{"formula": "ordered GaP₀.₂₅As₀.₅Sb₀.₂₅", "sg": "#82", "xc": "GFN1-xTB (tight binding)", "elastic stiffness coefficient c44 [GPa]": 37.58, "Poisson's ratio (Voigt–Reuss–Hill average)": 0.287, "estimated Vickers hardness (empirical correlation) [GPa]": 4.448, "longitudinal wave velocity of the polycrystalline aggregate [km/s]": 4.499, "isotropic aggregate VS [km/s]": 2.457, "θD^el [K]": 280.0}
{"formula": "Mg4ZnCdS6", "sg": "C2/m", "case": "at 10 GPa", "xc": "r2SCAN", "lowest zone-centre optic mode frequency (negative when imaginary) [1/cm]": 86.93, "one-third of the trace of the high-frequency dielectric tensor": 5.791, "isotropically averaged refractive index n(λ → ∞)": 2.406}
{"formula": "Ga4N3As", "sg": "Cm", "xc": "r2SCAN+SOC", "volume per atom [Å^3/atom]": 13.9}
{"formula": "Y2Ru2Zn", "sg": "Immm", "case": "+2.4% shear strain between [010] and [100]", "xc": "r2SCAN-L", "electronic density of states near the Fermi level (within about 0.2 eV) [states/eV per atom]": 0.856}
{"formula": "WNbMo₄", "sg": "#164", "xc": "HSE06", "remark": "without LO-TO splitting", "highest Γ-point phonon frequency [1/cm]": 258}
{"formula": "Mg₂InN", "sg": "#166", "xc": "PBEsol", "remark": "doubtful", "unscreened plasma frequency along c [eV]": 2.197, "bulk resistivity × MFP, c direction [10⁻¹⁶ Ω m²]": 47.63}
{"formula": "yttrium hypocarbide electride", "sg": "#166", "case": "(0001) plane strained biaxially by -1.6%", "xc": "HSE12s", "remark": "without LO-TO splitting", "highest Γ-point phonon frequency [1/cm]": 424}
{"formula": "AgAl₂O₃Br", "sg": "#8", "xc": "PBEsol", "lowest zone-centre optic mode frequency (negative when imaginary) [1/cm]": 32.89}
{"formula": "Sr3In4", "sg": "Immm", "xc": "PBEsol", "remark": "doubtful: it relaxed to a cell whose proportions differ from the given one's by over 8%", "θD^el [K]": 204.0}
{"formula": "VZr2S3Se3", "sg": "P3m1", "xc": "optB88-vdW", "electronic density of states near the Fermi level (within about 0.2 eV) [states/eV per atom]": 0.281, "spin polarization P close to the Fermi level [%]": 73.27, "largest local spin magnetic moment μ_spin [μB]": 1.255}
{"formula": "Ta₃Ir₅", "sg": "#38", "xc": "MS2", "remark": "doubtful: it includes the strain energy of another functional's geometry", "enthalpy of formation [eV atom⁻¹]": -0.58}
{"formula": "hexagonal-diamond germanium", "sg": "#194", "case": "(11-20) plane strained biaxially by -1.2%", "xc": "r2SCAN", "volume per atom [Å^3/atom]": 22.4, "measured": "unstrained Ge (Fd-3m): volume = 22.63 Å³/atom (298 K, diffraction)"}
{"formula": "ordered Mg₀.₂Cd₀.₂Zn₀.₆S", "sg": "#160", "xc": "PET-OMat-S+D3(BJ) (machine-learned potential)", "remark": "without LO-TO splitting", "highest Γ-point phonon frequency [1/cm]": 398}
{"formula": "Zn2SnSiN4", "sg": "Pm", "xc": "HSE06", "calculated band gap [eV]": 1.17}
{"formula": "YZrZn₄", "sg": "#216", "xc": "r2SCAN", "enthalpy of formation [eV atom⁻¹]": -0.31}
{"formula": "AgMg₄Zn", "sg": "#65", "xc": "HSE06", "bulk elastic modulus [GPa]": 47}
{"formula": "BaGeAs₂O₈", "sg": "#12", "case": "(001) plane strained biaxially by -2%", "xc": "GW (G0W0@r2SCAN)", "calculated lowest direct bandgap [eV]": 6.161}
{"formula": "MgHg3S2Te2", "sg": "Pm", "case": "+1.6% biaxial strain in the (001) plane", "xc": "MN15", "calculated lowest direct bandgap [eV]": 1.537}
{"formula": "Sc₃VN₄", "sg": "#65", "xc": "r2SCAN", "volume per atom [Å^3/atom]": 10.7}
{"formula": "Y₂BiSbS₆", "sg": "#6", "xc": "LDA", "me* [m0]": 0.76}
{"formula": "Ti4VPd3", "sg": "P4/mmm", "xc": "PBEsol", "enthalpy of formation [eV atom⁻¹]": -0.42}
{"formula": "BaSr3Mg2As2P2", "sg": "Cm", "xc": "PET-OMAD-S (machine-learned potential)", "isotropic aggregate VS [km/s]": 2.516, "θD^el [K]": 273.4}
{"formula": "Ag₂Cu₃", "sg": "#166", "xc": "LAK", "volume per atom [Å^3/atom]": 16.4}
{"formula": "Ta3Nb", "sg": "Cmcm", "xc": "PBEsol", "electronic density of states near the Fermi level (within about 0.2 eV) [states/eV per atom]": 1.326}
{"formula": "NaLaGeO₄", "sg": "#129", "xc": "PET-OMat-S (machine-learned potential)", "lowest zone-centre optic mode frequency (negative when imaginary) [1/cm]": 62.35}
{"formula": "CaLaRh₂", "sg": "#123", "xc": "HSE06", "calculated band gap [eV]": 0.00}
{"formula": "AgAlSiO₄", "sg": "#82", "xc": "PBEsol", "remark": "without LO-TO splitting", "highest Γ-point phonon frequency [1/cm]": 944}
{"formula": "Al3PAsSb", "sg": "Cm", "case": "+4.5% shear strain between [010] and [001]", "xc": "r2SCAN", "remark": "without LO-TO splitting", "highest Γ-point phonon frequency [1/cm]": 420}
{"formula": "ReNi₈", "sg": "#139", "xc": "HSEsol", "calculated band gap [eV]": 0.00}
{"formula": "CdS", "sg": "P42/mnm", "case": "-2.4% uniaxial strain along [110]", "xc": "PBEsol", "lowest zone-centre optic mode frequency (negative when imaginary) [1/cm]": 14.22}
{"formula": "LaHfNi₂Ge₂", "sg": "#164", "xc": "PBEsol", "bulk elastic modulus [GPa]": 121}
{"formula": "SnVS₃Se", "sg": "#156", "xc": "r2SCAN+rVV10", "enthalpy of formation [eV atom⁻¹]": -0.71}